Computed values

Crystal & Space group & Case & Theory & Remark & Result & experiment \\
\hline
SrRuTeO6 & P312 & -2.25% biaxial strain in the (0001) plane, other dimensions held & DFT (PBEsol) & - & largest on-site spin moment 1.214 μ_B; elastic strain energy 15.40 meV/atom; mean in-plane stress σ∥ (positive = tensile) -8.142 GPa & - \\
cubic CrAlF6 & Fm-3m & - & r2SCAN meta-GGA & - & largest on-site spin moment 2.540 μ_B & - \\
tetragonal SrMnSb2 & P4/nmm & - & SCAN+rVV10 & - & largest on-site spin moment 4.083 μ_B & SrMnSb2 (orthorhombic Pnma): ordered moment 3.8 μB (for Mn, neutron diffraction) \\
SrCoGaO6 & P-31m & - & HSE06 hybrid DFT & - & largest on-site spin moment 0.604 μ_B & - \\
PuNTe & P4/nmm & +1% biaxial strain in the (001) plane & HSE12 & - & largest on-site spin moment 3.669 μ_B & - \\
hexagonal Gd2O3 & - & +1.8% [11-20]/[1-100] shear strain & HLE17 & - & largest on-site spin moment 6.646 μ_B & - \\
LaNiNb2O7Cl & P4/mmm & - & r2SCAN meta-GGA & - & largest on-site spin moment 1.708 μ_B & - \\
tetragonal O & P41212 & under 6 GPa & HSE06+D3(BJ) & - & largest on-site spin moment 0.839 μ_B & - \\
monoclinic LiCrS2 & C2/m & - & HSEsol & - & largest on-site spin moment 2.973 μ_B & LiCrS2 (P-3m1): ordered moment 2.26 μB (powder, for Cr, neutron diffraction) \\
C4H12Br4CuN2 & C2/c & at 6 GPa & HISS & - & largest on-site spin moment 0.576 μ_B & - \\
monoclinic Fe2As2O7 & P21/c & - & HISS & - & largest on-site spin moment 3.583 μ_B & - \\
tetragonal Mg4MnSe4Te & I-4 & - & DFT (PBEsol) & - & largest on-site spin moment 4.223 μ_B; MCA energy (positive for easy-axis anisotropy) -0.001 meV/atom; magneto-crystalline anisotropy energy (MAE) per volume (positive values favour an easy axis) -0.005 MJ/m³; orbital magnetic moment of the most magnetic element 0.013 μ_B & - \\
cubic Cs2MnI6 & Fm-3m & - & vdW-DF2 & - & largest on-site spin moment 3.339 μ_B & - \\
Ba2MnReO6 & Fm-3m & - & r2SCAN meta-GGA & - & largest on-site spin moment 4.470 μ_B & - \\
trigonal TiWAl10 & P312 & +1.5% equibiaxial strain in (0001), other strain components zero & r2SCAN meta-GGA & doubtful & largest on-site spin moment 0.777 μ_B; elastic strain energy 6.119 meV/atom; mean in-plane stress σ∥ (positive = tensile) 4.041 GPa & - \\
cubic BaSrZrMnO6 & F-43m & up-up-down spin configuration & DFT-LDA & - & largest on-site spin moment 2.308 μ_B; energy difference ΔE with respect to the FM-initialised solution -40.18 meV per Mn atom & - \\